rev-vdW-DF2 predicts that Sb2SSeTe [C2/m, monoclinic] (-2% isotropic strain within the (100) plane) has a d_max from Te to its first coordination shell of 2.988 Å and an out-of-plane strain normal to (100) of 2.197 %.
HSE06+D3 gives C12H14N4O2 [P21/c] (at 6 GPa) a mean atomic volume of 7.1 Å3/atom. When C12H14N4O2 (P21/c) at ambient pressure is measured, the volume is 9.33 Å³/atom (288 K, diffraction).
PBEsol predicts that MgZrCoIn [P4_2/mmc, tetragonal] has a calculated density of 6.941 g/cm3 and a mean nearest-neighbour (NN) spacing of 2.835 Å.
r²SCAN predicts that Sn3CGe2 [P-4m2] has a formation enthalpy of 0.46 eV atom⁻¹.
PBEsol predicts that CrWPt6 [P-6m2, hexagonal] (remark: doubtful: two programs disagree under PBEsol) has a formation enthalpy of -0.22 eV atom⁻¹.
PET-MAD-S 1.6+D3(BJ) (machine-learned potential) gives In5Ga3Se7S [P3m1] a bulk modulus K of 31 GPa.
r²SCAN gives CuNi2AuIn2 [Cmmm, orthorhombic] (+3% axial strain in the [001] direction) a mean atomic volume of 17.3 Å3/atom.
PET-OMat-S (machine-learned potential) predicts that MgHg3SSe3 [P3m1, trigonal] has a formation enthalpy of -0.43 eV atom⁻¹.
r²SCAN predicts that V2Nb2C3 [C2/m, monoclinic] has an electronic DOS in a window of about ±0.2 eV centered on the Fermi energy of 0.455 states/eV per atom.
PBEsol predicts that CsRb2CdF5 [Immm, orthorhombic] (-1.5% isotropic strain within the (100) plane) has an electron band mass of 0.49 mₑ.
r²SCAN predicts that Cu2CdS4 [I4_1/a, tetragonal] has a formation enthalpy of -0.22 eV atom⁻¹.
SOGGA gives RbBrF2 [R-3m, rhombohedral] (remark: without LO-TO splitting) a highest optical phonon frequency at Γ of 460 cm⁻¹.
TASK gives RbK2P [Pm-3m, cubic] an electronic DOS in a window of about ±0.4 eV centered on the Fermi energy of 0.383 states/eV per atom.
r²SCAN predicts that Y7In2Se3 [C2/m, monoclinic] (+3% biaxial strain in (001), no Poisson relaxation) has a mean nearest-neighbour (NN) spacing of 2.966 Å, a minimum distance from Se to its nearest neighbors of 2.836 Å and a d_max from Se to its first coordination shell of 2.965 Å.
LDA predicts that Rb2CoF6 [Fm-3m] (remark: doubtful: it includes the strain energy of another functional's geometry) has a formation enthalpy of -2.45 eV atom⁻¹.
r²SCAN gives Zr5Ge [P-62m, hexagonal] a calculated density of 6.742 g/cm3, a mean nearest-neighbour (NN) spacing of 3.024 Å, a lattice parameter a of 5.502 Å, a unit-cell parameter c of 4.968 Å and an average nearest-neighbor distance at the 12-coordinate Zr site of 3.142 Å.
PBEsol+DMFT gives Mg2TiPb [P4/mmm, tetragonal] a maximum long-time d-shell magnetic moment in the paramagnetic phase of 0.856 μ_B, a largest equal-time local magnetic moment of any d shell of 1.947 μ_B and a m*/m_band of 1.771.
HSE06 gives Ca2In [Cmc2_1, orthorhombic] (remark: doubtful: it includes the strain energy of another functional's geometry) a formation enthalpy of -0.28 eV atom⁻¹.
PET-MAD-S 1.6 (machine-learned potential) gives In2Cu2BiSb [P-4m2, tetragonal] (at 2 GPa) a mean atomic volume of 22.3 Å3/atom.
SevenNet-0 (machine-learned potential) gives ZrFeCo4 [F-43m, cubic] a lowest zone-center optical phonon frequency (negative if imaginary) of 82.84 cm⁻¹.
WC gives SrMg2InGe [I4mm, tetragonal] (remark: doubtful: it includes the strain energy of another functional's geometry) a formation enthalpy of -0.45 eV atom⁻¹.
r²SCAN gives ZrTiIr6 [Fm-3m, cubic] (+1.6% axial strain in the [001] direction) a calculated density of 17.85 g/cm3, a mean nearest-neighbour (NN) spacing of 2.751 Å, a minimum distance from Ir to its nearest neighbors of 2.751 Å, a d_max from Ir to its first coordination shell of 2.780 Å and a strain averaged over the two transverse directions of -0.521 %.
r²SCAN gives AuBiOSe [P4/nmm, tetragonal] a formation enthalpy of -0.58 eV atom⁻¹.
HSE06 predicts that beta-tellurium(VI) oxide (-1.6% axial strain in the [0001] direction) has a theoretical band-gap energy of 3.10 eV. As measured, unstrained TeO3 (VF3-type rhombohedral (phase I, beta-TeO3), R-3c) has a band gap of 3.25 eV (powder).
r²SCAN gives cobalt mononitride [P6_3mc, hexagonal] a mean atomic volume of 9.4 Å3/atom.
PBEsol gives NbPdSi [Pnma, orthorhombic] (+1% isotropic strain within the (001) plane) a mean atomic volume of 15.0 Å3/atom.
vdW-DF-cx predicts that TaCo3 [I4/mmm, tetragonal] (remark: doubtful: it includes the strain energy of another functional's geometry) has a formation enthalpy of -0.23 eV atom⁻¹.
LDA gives ScPb2TaO6 [P2_1/c, monoclinic] (remark: doubtful) a harmonic mean of the directional hole effective masses of 0.695 mₑ.
PBEsol predicts that Ca2BiI [P3m1, trigonal] has a lattice parameter a of 4.723 Å, a unit-cell parameter c of 8.064 Å, a calculated density of 4.434 g/cm3 and a mean nearest-neighbour (NN) spacing of 3.114 Å.
HSE06 predicts that mercury(II) telluride [P6_3/mmc, hexagonal] (remark: doubtful: it relaxed to a cell whose proportions differ from the given one's by over 8%) has an electronic DOS in a window of about ±0.2 eV centered on the Fermi energy of 0.195 states/eV per atom and a mean Fermi speed of 1.764 10⁵ m/s.
MEAM (force field) gives V3Ni [Pm-3n, cubic] (-1% axial strain in the [111] direction) a mean atomic volume of 13.1 Å3/atom.
PET-OMat-S (machine-learned potential) gives CdBr3 [C2, monoclinic] (remark: doubtful: it relaxed to a cell whose proportions differ from the given one's by over 8%) a formation enthalpy of -0.81 eV atom⁻¹.